Calculated properties

When Y2NiAs2 (P63/mmc) is calculated with the learned potential PET-OMATPES, at its own relaxed structure and not DFT's, the V_0 (MLIP-relaxed structure) is 20.62 Å^3/atom, the formation energy from a machine learning potential at its own optimized geometries is -1.422 eV atom⁻¹ and the MLIP energy above competing phases (MLIP-relaxed structures) is 43 meV per atom.
When monoclinic Ba1 Ga1 N3 Si1 (#9) is calculated with the learned potential PET-MAD, at its own relaxed structure and not DFT's, the V_0 (MLIP-relaxed structure) is 13.08 Å^3/atom, the formation energy from a machine learning potential at its own optimized geometries is -1.074 eV atom⁻¹ and the MLIP energy above competing phases (MLIP-relaxed structures) is 61 meV per atom.
We ran the learned potential PET-MAD, at its own relaxed structure and not DFT's on Zr6Hg2O (Fm-3m) and found that its V_0 (MLIP-relaxed structure) is 19.77 Å^3/atom, its formation energy from a machine learning potential at its own optimized geometries is -0.735 eV atom⁻¹ and its MLIP energy above competing phases (MLIP-relaxed structures) is 81 meV per atom.
We ran the learned potential PET-OMATPES, at its own relaxed structure and not DFT's on hexagonal As2 Fe3 Nb3 Si1 (#189) and found that its V_0 (MLIP-relaxed structure) is 14.27 Å^3/atom, its formation energy from a machine learning potential at its own optimized geometries is -0.411 eV atom⁻¹ and its MLIP energy above competing phases (MLIP-relaxed structures) is 99 meV per atom.
When monoclinic Bi2 Fe1 Ga1 O6 (#12) is calculated with the learned potential PET-OMATPES, at its own relaxed structure and not DFT's, the V_0 (MLIP-relaxed structure) is 14.26 Å^3/atom, the formation energy from a machine learning potential at its own optimized geometries is -1.529 eV atom⁻¹ and the MLIP energy above competing phases (MLIP-relaxed structures) is 31 meV per atom.
We ran the learned potential PET-OMATPES, at its own relaxed structure and not DFT's on trigonal C2 Ca1 N2 Ni1 (#157) and found that its V_0 (MLIP-relaxed structure) is 15.46 Å^3/atom, its formation energy from a machine learning potential at its own optimized geometries is -0.326 eV atom⁻¹ and its MLIP energy above competing phases (MLIP-relaxed structures) is 345 meV per atom.
We ran the learned potential PET-MAD, at its own relaxed structure and not DFT's on triclinic O13 Th5 Y2 (#1) and found that its V_0 (MLIP-relaxed structure) is 14.92 Å^3/atom, its formation energy from a machine learning potential at its own optimized geometries is -4.073 eV atom⁻¹ and its MLIP energy above competing phases (MLIP-relaxed structures) is 22 meV per atom.
When tetragonal Cl3 Pb1 Rb1 (#119) is calculated with the learned potential PET-MAD, at its own relaxed structure and not DFT's, the V_0 (MLIP-relaxed structure) is 30.15 Å^3/atom, the formation energy from a machine learning potential at its own optimized geometries is -1.692 eV atom⁻¹ and the MLIP energy above competing phases (MLIP-relaxed structures) is 76 meV per atom.
We ran the learned potential PET-OMATPES, at its own relaxed structure and not DFT's on orthorhombic Mn3 O4 (#55) and found that its V_0 (MLIP-relaxed structure) is 10.17 Å^3/atom, its formation energy from a machine learning potential at its own optimized geometries is -2.040 eV atom⁻¹ and its MLIP energy above competing phases (MLIP-relaxed structures) is 57 meV per atom. Measurements on Mn3 O4 (I41/amd) find a volume of 11.25 Å³/atom (295 K, diffraction). Measurements on Mn3 O4 (tetragonal, I41/amd) find a formation enthalpy of -1385 kJ/mol, or -2.051 eV/atom (298 K).
When hexagonal As2 Mo3 P1 Ru3 (#189) is calculated with the learned potential PET-MAD, at its own relaxed structure and not DFT's, the V_0 (MLIP-relaxed structure) is 14.24 Å^3/atom, the formation energy from a machine learning potential at its own optimized geometries is -0.237 eV atom⁻¹ and the MLIP energy above competing phases (MLIP-relaxed structures) is 114 meV per atom.
We ran the learned potential PET-MAD, at its own relaxed structure and not DFT's on orthorhombic B1 Ge2 Li4 P1 Rh4 (#25) and found that its V_0 (MLIP-relaxed structure) is 15.63 Å^3/atom, its formation energy from a machine learning potential at its own optimized geometries is -0.620 eV atom⁻¹ and its MLIP energy above competing phases (MLIP-relaxed structures) is 59 meV per atom.
We ran the learned potential PET-OMATPES, at its own relaxed structure and not DFT's on Ag2NiPtO4 (P2/m) and found that its V_0 (MLIP-relaxed structure) is 12.68 Å^3/atom, its formation energy from a machine learning potential at its own optimized geometries is -0.649 eV atom⁻¹ and its MLIP energy above competing phases (MLIP-relaxed structures) is -17 meV per atom.
We ran the learned potential PET-MAD, at its own relaxed structure and not DFT's on rhombohedral Al7 Be2 Pt6 (#148) and found that its V_0 (MLIP-relaxed structure) is 15.27 Å^3/atom, its formation energy from a machine learning potential at its own optimized geometries is -0.959 eV atom⁻¹ and its MLIP energy above competing phases (MLIP-relaxed structures) is 36 meV per atom.
When orthorhombic Be1 Ni2 Zr1 (#62) is calculated with the learned potential PET-OMATPES, at its own relaxed structure and not DFT's, the V_0 (MLIP-relaxed structure) is 12.44 Å^3/atom, the formation energy from a machine learning potential at its own optimized geometries is -0.456 eV atom⁻¹ and the MLIP energy above competing phases (MLIP-relaxed structures) is 6 meV per atom.
When Ag2Ba2FeO2Te2 (I4/mmm) is calculated with the learned potential PET-OMATPES, at its own relaxed structure and not DFT's, the V_0 (MLIP-relaxed structure) is 22.44 Å^3/atom, the formation energy from a machine learning potential at its own optimized geometries is -1.455 eV atom⁻¹ and the MLIP energy above competing phases (MLIP-relaxed structures) is 86 meV per atom.
We ran the learned potential PET-OMATPES, at its own relaxed structure and not DFT's on trigonal Fe4 N12 W7 (#162) and found that its V_0 (MLIP-relaxed structure) is 10.53 Å^3/atom, its formation energy from a machine learning potential at its own optimized geometries is -0.321 eV atom⁻¹ and its MLIP energy above competing phases (MLIP-relaxed structures) is 98 meV per atom.
We ran the learned potential PET-MAD, at its own relaxed structure and not DFT's on Ta2Mo6Ir (R-3) and found that its V_0 (MLIP-relaxed structure) is 15.99 Å^3/atom, its formation energy from a machine learning potential at its own optimized geometries is -0.136 eV atom⁻¹ and its MLIP energy above competing phases (MLIP-relaxed structures) is 75 meV per atom.
When hexagonal B2 Ca5 Mg2 Ru9 (#187) is calculated with the learned potential PET-MAD, at its own relaxed structure and not DFT's, the V_0 (MLIP-relaxed structure) is 16.96 Å^3/atom, the formation energy from a machine learning potential at its own optimized geometries is -0.039 eV atom⁻¹ and the MLIP energy above competing phases (MLIP-relaxed structures) is 114 meV per atom.
When triclinic Br4 N4 S7 W3 (#1) is calculated with the learned potential PET-MAD, at its own relaxed structure and not DFT's, the V_0 (MLIP-relaxed structure) is 28.15 Å^3/atom, the formation energy from a machine learning potential at its own optimized geometries is -0.435 eV atom⁻¹ and the MLIP energy above competing phases (MLIP-relaxed structures) is 68 meV per atom.
We ran the learned potential PET-MAD, at its own relaxed structure and not DFT's on K2NbClF6 (Fmm2) and found that its V_0 (MLIP-relaxed structure) is 20.47 Å^3/atom, its formation energy from a machine learning potential at its own optimized geometries is -3.158 eV atom⁻¹ and its MLIP energy above competing phases (MLIP-relaxed structures) is 23 meV per atom.
We ran the learned potential PET-MAD, at its own relaxed structure and not DFT's on monoclinic Mg1 O4 Sr1 Ti1 (#8) and found that its V_0 (MLIP-relaxed structure) is 11.85 Å^3/atom, its formation energy from a machine learning potential at its own optimized geometries is -3.231 eV atom⁻¹ and its MLIP energy above competing phases (MLIP-relaxed structures) is 105 meV per atom.
We ran the learned potential PET-MAD, at its own relaxed structure and not DFT's on hexagonal Cu1 Hf1 Pt1 (#189) and found that its V_0 (MLIP-relaxed structure) is 16.36 Å^3/atom, its formation energy from a machine learning potential at its own optimized geometries is -0.737 eV atom⁻¹ and its MLIP energy above competing phases (MLIP-relaxed structures) is 86 meV per atom.
When orthorhombic Ce1 F2 O1 (#62) is calculated with the learned potential PET-OMATPES, at its own relaxed structure and not DFT's, the V_0 (MLIP-relaxed structure) is 13.48 Å^3/atom, the formation energy from a machine learning potential at its own optimized geometries is -3.873 eV atom⁻¹ and the MLIP energy above competing phases (MLIP-relaxed structures) is 32 meV per atom.
We ran the learned potential PET-MAD, at its own relaxed structure and not DFT's on rhombohedral I4 La8 Tc3 (#166) and found that its V_0 (MLIP-relaxed structure) is 32.95 Å^3/atom, its formation energy from a machine learning potential at its own optimized geometries is -0.651 eV atom⁻¹ and its MLIP energy above competing phases (MLIP-relaxed structures) is 85 meV per atom.
We ran the learned potential PET-OMATPES, at its own relaxed structure and not DFT's on rhombohedral Cr4 O12 Tl3 (#146) and found that its V_0 (MLIP-relaxed structure) is 16.36 Å^3/atom, its formation energy from a machine learning potential at its own optimized geometries is -1.705 eV atom⁻¹ and its MLIP energy above competing phases (MLIP-relaxed structures) is 53 meV per atom.
We ran the learned potential PET-OMat, at its own relaxed structure and not DFT's on monoclinic Li9 Pb5 Sm2 (#5) and found that its V_0 (MLIP-relaxed structure) is 21.88 Å^3/atom, its formation energy from a machine learning potential at its own optimized geometries is -0.323 eV atom⁻¹ and its MLIP energy above competing phases (MLIP-relaxed structures) is 94 meV per atom.
We ran the learned potential PET-OMat, at its own relaxed structure and not DFT's on trigonal As7 In2 Mg4 Nd2 (#164) and found that its V_0 (MLIP-relaxed structure) is 27.14 Å^3/atom, its formation energy from a machine learning potential at its own optimized geometries is -0.664 eV atom⁻¹ and its MLIP energy above competing phases (MLIP-relaxed structures) is 76 meV per atom.
When monoclinic I7 Ir1 Nb1 (#12) is calculated with the learned potential PET-MAD, at its own relaxed structure and not DFT's, the V_0 (MLIP-relaxed structure) is 34.46 Å^3/atom, the formation energy from a machine learning potential at its own optimized geometries is -0.376 eV atom⁻¹ and the MLIP energy above competing phases (MLIP-relaxed structures) is 57 meV per atom.
We ran the learned potential PET-MAD, at its own relaxed structure and not DFT's on orthorhombic Ag4 Hg2 Na6 S7 (#44) and found that its V_0 (MLIP-relaxed structure) is 22.39 Å^3/atom, its formation energy from a machine learning potential at its own optimized geometries is -0.709 eV atom⁻¹ and its MLIP energy above competing phases (MLIP-relaxed structures) is 46 meV per atom.
When tetragonal As3 Sb2 Th2 U1 (#129) is calculated with the learned potential PET-OMATPES, at its own relaxed structure and not DFT's, the V_0 (MLIP-relaxed structure) is 26.67 Å^3/atom, the formation energy from a machine learning potential at its own optimized geometries is -1.164 eV atom⁻¹ and the MLIP energy above competing phases (MLIP-relaxed structures) is 8 meV per atom.
When Sr2PtGe2O7 (C2/c) is calculated with the learned potential PET-MAD, at its own relaxed structure and not DFT's, the V_0 (MLIP-relaxed structure) is 14.48 Å^3/atom, the formation energy from a machine learning potential at its own optimized geometries is -2.147 eV atom⁻¹ and the MLIP energy above competing phases (MLIP-relaxed structures) is 46 meV per atom.
We ran the learned potential PET-MAD, at its own relaxed structure and not DFT's on Li8Sb2Se (I4/mmm) and found that its V_0 (MLIP-relaxed structure) is 17.69 Å^3/atom, its formation energy from a machine learning potential at its own optimized geometries is -0.899 eV atom⁻¹ and its MLIP energy above competing phases (MLIP-relaxed structures) is 31 meV per atom.